First-principles data

SrLaCuS$_{3}$ in #63 by optB86b-vdW => calculated band gap 1.48 eV [experimental value: SrLaCuS3 (alloy, Pnma): band gap 1.86 eV (diffuse reflectance)]
ZnCu7 in Fm-3m by GFN1-xTB (tight binding) => longitudinal speed of sound in a polycrystal 3.193 km/s, transverse speed of sound in a polycrystal 1.141 km/s, elastic Debye temperature 158.7 K